GGA-PBE predicts that rock-salt BaSe(001) surface (film thickness 6.7 Å) has a surface energy γ of 0.3 J/m².
HSE03 predicts that a 2D form of Cl4 Cr2 Fe1 In1 O4 (remark: not the ground state) has a magnetic moment of 0.9 μB/atom.
GGA-PBEsol predicts that C2 Ta1 Zr1(110) surface (space group P4/mmm, #123) (film thickness 9.1 Å) has an electronic density of states near the Fermi level (within about 0.2 eV) of 0.215 states/eV per atom.
PBE+D3(BJ) gives a sheet of InGaS2 (space group R3m) (4 layers) a ⟨d_NN⟩ of 2.446 Å, a thickness t measured between outermost atomic centres of 28.57 Å and an avg. interlayer spacing of 7.875 Å.
Measurements on ZrCoBi (F-43m) find a = 6.174 Å (polycrystal, X-ray diffraction). GGA-PBEsol predicts that half-Heusler ZrCoBi has a unit-cell parameter a of 6.140 Å.
PW91 gives Ga2 N1 P1(100) surface (space group Pmn2_1, #31) (film thickness 7.0 Å) (remark: doubtful: it includes the strain energy of another functional's geometry) a surface energy γ of 0.6 J/m².
GGA-PBE gives Pb1 S1 Se1 Zn1 (space group P6_3mc, #186) a theoretical VBM–CBM gap of 0.7 eV.
GGA-PBEsol predicts that a Mo_{Zr}^× center (site 1 of 2) in C4 Mo1 Zr3 (space group R-3m, #166) (32-atom supercell, referenced to the pure elements) has an E_f of 1.9 eV.
HSE06@PBE predicts that Ge1 O4 Sn1(010) surface (space group Cmmm, #65) (film thickness 13.1 Å) has an electron affinity χ of 6.3 eV.
PBE+D3 gives Al2 N1 P1 (space group R3m, #160) (remark: doubtful: it includes the strain energy of another functional's geometry) a ΔH_f of -0.7 eV per atom.
GGA-PBEsol predicts that Mo3 N4 Ta1(10-10) surface (space group P-3m1, #164) (film thickness 7.4 Å) has a surface energy γ of 2.4 J/m².
HSE06@PBE gives scheelite CaWO4(001) surface (film thickness 11.5 Å) a theoretical VBM–CBM gap of 5.8 eV.